Calculated properties

[HSE06@PBE] K2TaNbO6 (space group P4/mmm), +4.5% shear strain between [110] and [001]: theoretical band gap = 3.45 eV [lab value: unstrained KTa0.5Nb0.5O3 (alloy): band gap = 3.6 eV]
[HSE06 hybrid DFT] monoclinic In5AlN6 (space group Cm): theoretical band gap = 1.20 eV
[GW (G0W0 from PBE)] rhombohedral ScBiO3 (space group R3c): theoretical band gap = 4.05 eV
[GW (G0W0 from PBE)] hexagonal BN (boron nitride) (space group P-6m2): theoretical band gap = 5.99 eV [lab value: optical gap = 6.04 eV (deep-UV cryogenic micro-photoluminescence of the exciton)]
[WC] Cs4HFBr2 (space group Cmmm), on the lattice of Cs4HFI2: theoretical band gap = 3.10 eV
[DFT-LDA] rock-salt YAs (space group Fm-3m), on the lattice of YP: theoretical band gap = 0.00 eV
[r²SCAN+D3(BJ)-ATM] orthorhombic NaGe2N3 (space group Cmc2_1), -2.25% uniaxial deformation along [010]: theoretical band gap = 3.24 eV
[DFT (PBEsol)] ScGaN2 (space group P-4m2), +4.5% uniaxial strain along [100], other dimensions held: theoretical band gap = 1.60 eV
[DFT (PBE)] orthorhombic NdGeSi (space group Imma), (001) biaxial strain, ε = -1.5%: theoretical band gap = 0.00 eV
[HSE06@PBE] matlockite-type SrFBr (space group P4/nmm), shear strain of +5.4% between the [001] and [110] directions: theoretical band gap = 6.33 eV
[DFT (PBE)] hexagonal H4PF (space group P6_3mc): theoretical band gap = 5.43 eV
[r2SCAN meta-GGA] CaCo2O4 (space group Pnma), -0.5% uniaxial strain along [100]: theoretical band gap = 1.21 eV
[HSE03] trigonal In2GaP2As (space group P3m1): theoretical band gap = 0.65 eV
[HSE06 hybrid DFT] 1T-HfS2 (space group P-3m1), -1.5% biaxial strain in the (0001) plane: theoretical band gap = 1.69 eV [lab value: unstrained HfS2 (1T octahedral layered, P-3m1): band gap = 1.96 eV]
[GFN1-xTB (tight binding)] trigonal GeSi3 (space group P3m1), +1.6% uniaxial deformation along [0001]: theoretical band gap = 0.43 eV
[PBE+rVV10L] monoclinic Co3NiSi4 (space group P2_1), +4.5% biaxial strain in (100), no Poisson relaxation: theoretical band gap = 0.00 eV
[DFT (PBEsol)] monoclinic GaAlO3 (space group C2/m), shear strain of +4.5% between the [001] and [010] directions: theoretical band gap = 3.24 eV [lab value: GaAlO3 (alloy, R-3c): band gap = 6.45 eV (film, XPS energy-loss onset)]
[DFT (PBEsol)] orthorhombic SnTeO4 (space group Cmmm): theoretical band gap = 0.58 eV
[HSE06 hybrid DFT] trigonal Hg3Bi2 (space group P-3m1): theoretical band gap = 0.00 eV
[DFT-LDA] TiSiO4 (space group P-6m2), +0.5% uniaxial strain along [11-20]: theoretical band gap = 3.96 eV
[PBE0@PBE] InGaP2 (space group P3m1): theoretical band gap = 2.08 eV [lab value: InGaP2 (phase not stated): band gap = 1.8 eV]
[HSE06+D3(BJ)] LiBiO3 (space group R-3c), at 8 GPa: theoretical band gap = 2.05 eV [lab value: LiBiO3 (Pccn) at ambient pressure: optical gap = 1.8 eV (diffuse reflectance)]
[r2SCAN meta-GGA] sinoite (disilicon dinitride oxide), (001) biaxial strain, ε = +2.4%: theoretical band gap = 5.09 eV
[LDA (VWN)] rhombohedral LuNbC2 (space group R-3m), constrained to the ScNbC2 lattice: theoretical band gap = 0.00 eV